Formula  Symmetry  System  experiment  Theory  Remark  Result
monoclinic InN₂Sc  Cm  -  -  PBEsol  -  mean distance d_avg of the 4 nearest atoms from the Sc site 2.093 Å
Sc5Sn3  P63/mcm  -  -  LDA (VWN)  -  electronic DOS in a window of about ±0.4 eV centered on the Fermi energy 0.806 states/eV per atom
tetragonal Pd₂Sn₂TiZr  P4̄m2  -  -  PET-MAD-S 1.6 (machine-learned potential)  -  bulk modulus K 119 GPa
orthorhombic GaInSe₂  I222  under biaxial strain of +1.5% in the (001) plane  -  r2SCAN  -  distance from gallium to the furthest atom in its first coordination sphere 3.469 Å; strain along the (001) plane normal -1.134 %
wurtzite AsIn  P6₃mc  -  a = 4.274 Å (wurtzite); AsIn (sphalerite, F-43m): density 5.66 g/cm³  PBE  -  unit-cell parameter a 4.357 Å; unit cell dimension c 7.157 Å; volumetric mass density 5.356 g/cc; mean nearest-neighbour distance 2.671 Å; distance from indium to the closest atom in its first coordination shell 2.671 Å; distance from indium to the furthest atom in its first coordination sphere 2.680 Å
tetragonal HfN₅Nb₄  I4/mmm  P = 12 GPa  -  PET-OMAD-S (machine-learned potential)  -  volume 10.3 Å³/atom
monoclinic BaO₃Ti  Pm  under biaxial strain of +0.5% in the (001) plane  unstrained BaO3Ti (tetragonal, P4mm): smallest direct gap 3.13 eV (single crystal, 298 K, from k^2 extrapolation, optical absorption edge)  GW (G₀W₀@PBE)  -  calculated minimum direct energy gap 3.637 eV
cubic CaTiO3  Pm-3m  -  CaTiO3 (Pnma): volume 11.18 Å³/atom (diffraction)  AM05  -  volume 11.4 Å³/atom
cubic AlLaO₃  Pm3̄m  +3% (110) biaxial strain, out-of-plane dimension fixed  unstrained AlLaO3 (R-3c): band gap 5.6 eV (single crystal, optical measurement)  PW91  -  calculated E_gap 3.05 eV
CaMg2Sb2  P-3m1  -  longitudinal speed of sound 4.33 km/s (polycrystal), transverse speed of sound 2.716 km/s (polycrystal)  MACE-MPA-0+D3(BJ) (machine-learned potential)  -  C44 30.60 GPa; Hill-averaged Poisson ratio 0.243; polycrystalline longitudinal sound velocity 4.463 km/s; aggregate shear-wave velocity VS 2.600 km/s; θD from elastic constants 284.3 K
monoclinic MoO₄W  P2₁/c  -  -  PET-MAD-S 1.6 (machine-learned potential)  -  lowest q = 0 optical phonon frequency ν_opt (minus sign if imaginary) -391.2 cm⁻¹
orthorhombic La₂O₇Ti₂  Cmc2₁  -3.6% [010] uniaxial strain, lateral dimensions fixed  -  PBEsol  doubtful  hole eff. mass (directional harmonic avg.) 1.994 m₀